Simulation summary

Compound, Space group, Case, experiment, Method, Remark, Theoretical band gap [eV]
tetragonal LaOCl, P4/nmm, -, -, HSE06, -, 5.77
CsCl-type VRu, -, spin polarisation off, "VRu (CsCl type, Pm-3m): band gap 0 eV (a metal, no gap)", r²SCAN, -, 0.00
tetragonal Mg3SiS4Br2, "I4_1/amd, no. 141", -, -, HSE06, -, 1.28
orthorhombic LuOI (lutetium oxyiodide), "Pmmn, no. 59", -, -, HSE06, -, 4.29
tetragonal HoAu4, "I4/m, no. 87", -, -, PBE, 4f levels left out, 0.00
rhombohedral BeB2 (beryllium diboride), "R3m, no. 160", -, -, PBE, -, 0.00
tetragonal TlCu2VO4, "P4_2/nmc, no. 137", -, -, r²SCAN, -, 2.35
triclinic Na2Ni3RuO8, "P-1, no. 2", -, -, r²SCAN+U, -, 0.44
tetragonal CsLuO2, "I-42d, no. 122", -, -, r²SCANh, -, 4.39
monoclinic Na2HfTeO6, "P2_1/c, no. 14", -, -, HSE06, -, 4.96
tetragonal KAcSn2O6, "P4/mmm, no. 123", -, -, HSE06, -, 3.07
triclinic Bi8B27O36F9, "P1, no. 1", -, -, r²SCAN+rVV10, -, 0.05
CsCl-type thallium iodide, "Pm-3m, no. 221", -, TlI (Cmcm): band gap 2.79 eV, an optimally tuned hybrid with spin-orbit coupling, -, 1.66
defect chalcopyrite mercury thiogallate, -, -, "band gap 2.84 eV (300 K, same data interpreted as direct gap, unpolarized, optical measurements)", HSE06, -, 2.66
monoclinic BaHg(CO3)2, "P2_1/c, no. 14", -, -, HSE06, -, 4.82
Na2HfSe3, C2/m, -, -, HSE06, -, 2.44
monoclinic Y3BiSe6, "Pm, no. 6", -, -, r²SCAN+rVV10, -, 1.16
trigonal BaMg3Se4, "P-3m1, no. 164", -, -, HSE06, -, 1.98
tetragonal LiTl2TaTe4, "I-42m, no. 121", -, -, r²SCAN+rVV10, -, 1.35
orthorhombic TlPbI3 (thallium lead iodide), "Cmcm, no. 63", -, "band gap 2.23 eV (powder, 295 K, diffuse reflectance)", HSE06, -, 2.76
orthorhombic NaAs2F7, "Pnnm, no. 58", -, -, HSE06, -, 6.58
orthorhombic Na2C2O5, "Imm2, no. 44", -, -, HSE06, -, 6.78
Rb6Te2O9, C2/c, -, -, DD-r²SCANH with spin-orbit coupling, -, 5.02
monoclinic Mn3O4(OH)2, "C2, no. 5", -, -, r²SCAN+U, -, 0.30
tetragonal LiCu2TaTe4, "I-42m, no. 121", -, -, r²SCAN+rVV10, -, 1.39
trigonal KLiCd3S4, "P3m1, no. 156", -, -, HSEsol, -, 2.43
orthorhombic Li2CuVO4, "Pmn2_1, no. 31", -, -, DD-r²SCANH with spin-orbit coupling, -, 3.10
rhombohedral Lu3Zn2P3S2, "R3m, no. 160", spin polarisation off, -, r²SCAN+rVV10, -, 0.57
ZnIn2Te4, I-42m, -, "ZnIn2Te4 (phase not stated): band gap 1.35 eV (300 K, indirect, unpolarized, reflection)", HSE06, -, 1.45
trigonal Mg3As2Cl12, "P3, no. 143", -, -, HSE06, -, 5.08
hexagonal AgSe, "P6_3/mmc, no. 194", -, -, HSE06, -, 0.00
triclinic As4TeSe5, "P1, no. 1", -, "As2Se2.5Te0.5 (alloy, amorphous): optical gap 1.13 eV (298 K, photon energy where absorption coefficient is about 8 cm-1, optical transmission)", HSE06, -, 1.30